| Compound | Symmetry | measured | Theory | Bulk modulus [GPa] |
|---|---|---|---|---|
| monoclinic ScOF | P2$_1$/c, no. 14 | - | r2SCAN | 156 |
| L10 PdAg | - | - | r2SCAN | 140 |
| BaCdSbF | P4/nmm, no. 129 | - | r2SCAN+rVV10 | 46 |
| brenkite (Ca$_2$(CO$_3$)F$_2$) | - | - | r2SCAN+rVV10 | 86 |
| WSi | P4/nmm, no. 129 | - | r2SCAN | 257 |
| Ni$_8$SiP$_2$ | P-3, no. 147 | - | r2SCAN | 219 |
| Rh$_2$Ir$_3$ | I4/mmm, no. 139 | - | r2SCAN | 340 |
| Ti$_8$ON$_3$ | C2/m, no. 12 | - | r2SCAN | 191 |
| GaGeO$_3$ | P2$_1$/c, no. 14 | - | r2SCAN | 106 |
| MoGe | P213 | - | r2SCAN | 201 |
| ordered Hf$_{0.5}$Ti$_{0.5}$N | P4/mmm, no. 123 | - | r2SCAN | 283 |
| RbLaNb2O7 | P4/mmm | - | r2SCAN | 84 |
| Ru2Si | Pnma | - | r2SCAN | 281 |
| Pd2PrAs2 | I4/mmm | - | PBEsol | 119 |
| SrIn$_2$P$_2$ | P6$_3$/mmc, no. 194 | - | r2SCAN+rVV10 | 59 |
| hcp Y | P6$_3$/mmc, no. 194 | bulk modulus = 41.4 GPa (hexagonal, single crystal, 300 K, Reuss value from single-crystal elastic constants) | r2SCAN | 41 |
| HgNb6Te8 | P-3 | - | r2SCAN | 65 |
| orthorhombic ZnGeN2 | Pna21 | - | r2SCAN | 186 |
| Rh$_4$Ir$_5$ | I4/mmm, no. 139 | - | r2SCAN | 337 |
| Tl$_2$ZrO$_3$ | P2$_1$/m, no. 11 | - | r2SCAN | 21 |
| KOs$_2$O$_6$ | P-1, no. 2 | KOs2O6 (Fd-3m): bulk modulus = 154 GPa (295 K, synchrotron powder XRD in a diamond anvil cell to 32.5 GPa) | r2SCAN | 103 |
| Y5Pb3 | P63/mcm | - | r2SCAN | 62 |
| Ti$_2$Se | P6$_3$/mmc, no. 194 | - | r2SCAN | 118 |
| Co$_3$InSn$_2$ | P6/mmm, no. 191 | - | r2SCAN | 110 |
| Sc$_5$Ti$_3$N$_8$ | R-3m, no. 166 | - | r2SCAN | 243 |
| TiMo7 | P4/mmm | - | r2SCAN | 252 |
| CoIn$_3$ | P4$_2$/mnm, no. 136 | - | r2SCAN | 83 |
| Zr10Ga3Sb3 | P-62m | - | r2SCAN | 116 |
| Pu6In2C | Fm-3m | - | r2SCAN | 60 |
| CaLaGa3 | Cmcm | - | r2SCAN | 57 |
| HfFe$_2$Si$_2$ | Pbcm, no. 57 | - | r2SCAN | 171 |
| chalcopyrite MgSiAs2 | I-42d | - | r2SCAN | 66 |